Calculated properties

DFT-HSE06 run on Co3Si [Cmcm, no. 63], (100) surface plane, 9.3 Å thick layer (remark: doubtful: the cells may be in different spin or electronic states, so their differences needn't come from the stated change) finished: magnetic moment per atom = 1.24 μB per atom
DFT-r2SCAN run on Ti2Cu3Al [Cmmm, no. 65], (010) surface plane, 6.3 Å thick layer finished: magnetic moment per atom = 0.30 μB per atom
DFT-PBEsol run on MoPt6Ni5, (001) film, about 11 Å thick ({110} on the underlying tetragonal axes), with Fe for the outermost Ni finished: magnetic moment per atom = 0.62 μB per atom
DFT (LDA) run on Co5Ga4Al [P4/mmm], (101) surface, 11.1 Å film (remark: doubtful) finished: magnetic moment per atom = 0.14 μB per atom
HSE06+D3(BJ) run on W4ReS9Te [Cm, no. 8] finished: magnetic moment per atom = 0.07 μB per atom
DFT-PBEsol run on Ni8Cu3 [C2/m, no. 12], (100) surface plane, 7.5 Å thick layer finished: magnetic moment per atom = 0.43 μB per atom
HSEsol run on Li2TlMnBr6 [P-1, no. 2], (100) surface plane, 20.8 Å thick layer finished: magnetic moment per atom = 0.40 μB per atom
DFT-PBEsol run on KLiMnCl6 [P312], (11-20) surface, 12.5 Å film finished: magnetic moment per atom = 0.33 μB per atom
DFT-HSE06 run on HfFe4Ge2 [P42/mnm, no. 136] finished: magnetic moment per atom = 1.58 μB per atom
DFT-r2SCAN run on rock-salt plutonium monotelluride finished: magnetic moment per atom = 2.94 μB per atom
DFT-PBEsol run on Co3Ni [I4/mmm] finished: magnetic moment per atom = 1.39 μB per atom
DFT-HSE06 run on quaternary Heusler MnRhCoSn [F-43m, no. 216] finished: magnetic moment per atom = 1.35 μB per atom [expt.: saturation moment per atom 1.208 μB (5 K, SQUID magnetometry)]
DFT-r2SCAN run on MnNi5Ga2 [Fmmm, no. 69] finished: magnetic moment per atom = 0.65 μB per atom
DFT-PBEsol run on PtNiF2 [R-3m, no. 166], (11-20) surface plane, 4.2 Å thick layer finished: magnetic moment per atom = 0.55 μB per atom
DFT-PBEsol run on Pt5PdCo5Ni [Cm, no. 8] finished: magnetic moment per atom = 1.02 μB per atom
PBEsol+SOC run on UAsTe [P4/nmm, no. 129], (100) surface plane, 8.1 Å thick layer finished: magnetic moment per atom = 0.56 μB per atom
DFT-PBEsol run on SmMnSi [P4/nmm, no. 129], (100) surface plane, 7.8 Å thick layer finished: magnetic moment per atom = 2.70 μB per atom
DFT-r2SCAN run on TiNiCu2, (010) film, about 8 Å thick (on the ordered crystal's own axes), with Co for the outermost Cu (remark: doubtful) finished: magnetic moment per atom = 0.22 μB per atom
TM run on W2FeB2 [P4/mbm, no. 127] finished: magnetic moment per atom = 0.36 μB per atom
DFT-PBEsol run on CrMnIrSi, (110) film, about 8 Å thick (remark: doubtful) finished: magnetic moment per atom = 0.28 μB per atom
r2SCAN+rVV10 run on ZrVTe4 [P2/m, no. 10], atomically thin sheet, 1L nanosheet finished: magnetic moment per atom = 0.26 μB per atom
DFT-HSE06 run on LaUAs2 [P4/mmm, no. 123], (110) surface plane, 8.8 Å thick layer finished: magnetic moment per atom = 0.74 μB per atom
HISS run on Y6MnSn2 [P-62m, no. 189], (10-10) surface plane, 20.9 Å thick layer finished: magnetic moment per atom = 0.03 μB per atom
DFT-HSE06 run on FePt2, (10-10) thin film, ≈15 Å thick, Fe → Mn substitution at the outermost Fe sites finished: magnetic moment per atom = 1.47 μB per atom
r2SCAN+SOC run on PuOF [P4/nmm] finished: magnetic moment per atom = 1.62 μB per atom
DFT-r2SCAN run on VIr2 [I41/amd, no. 141], (001) surface plane, 17.3 Å thick layer finished: magnetic moment per atom = 0.17 μB per atom
DFT-r2SCAN run on Co5Pd3 [R3m, no. 160] finished: magnetic moment per atom = 1.31 μB per atom
optB86b-vdW run on PuSb [Fm-3m], (001) surface, 15.3 Å film finished: magnetic moment per atom = 2.51 μB per atom
DFT-r2SCAN run on VAlF5 [Immm, no. 71], (001) surface plane, 11.3 Å thick layer finished: magnetic moment per atom = 0.43 μB per atom
DFT-HSE06 run on EuGa2Al2 [I4/mmm, no. 139], (100) surface plane, 6.3 Å thick layer finished: magnetic moment per atom = 1.44 μB per atom
DFT-PBEsol run on FePd8 [I4/mmm, no. 139], (110) surface plane, 11.6 Å thick layer finished: magnetic moment per atom = 0.62 μB per atom
vdW-DF-cx run on CrWN2 [R3m, no. 160], (11-20) surface plane, 4.3 Å thick layer (remark: not the ground state) finished: magnetic moment per atom = 0.69 μB per atom